Computed values

1. SnZrSe3Te (space group P3m1), at the lattice parameters of ZrTiSe3Te: SCAN DOS within ~0.2 eV of EF 0.232 states/eV per atom
2. intermetallic Co2FeAl (space group Fm-3m), uniaxial strain ε = -1.5% along [111]: optB88-vdW DOS within ~0.2 eV of EF 0.296 states/eV per atom, average Fermi velocity 5.767 10⁵ m/s, degree of spin polarisation around EF 44.19 %, largest local spin magnetic moment μ_spin 2.684 μB, E_strain 2.784 meV/atom, σ (uniaxial, tension positive) -5.268 GPa [measured: CoFe0.5Al0.5 (Pm-3m): ordered moment 2.68 μB (film, 10 nm, for Fe, 300 K, XMCD sum rules)]
3. Zr3S5Te (space group P3m1), uniaxial strain ε = -1.5% along [11-20]: BEEF-vdW DOS within ~0.2 eV of EF 0.237 states/eV per atom, E_strain 1.901 meV/atom, σ (uniaxial, tension positive) -1.398 GPa
4. TiNb2Si2C5 (space group P3m1): DFT-r2SCAN DOS within ~0.2 eV of EF 0.358 states/eV per atom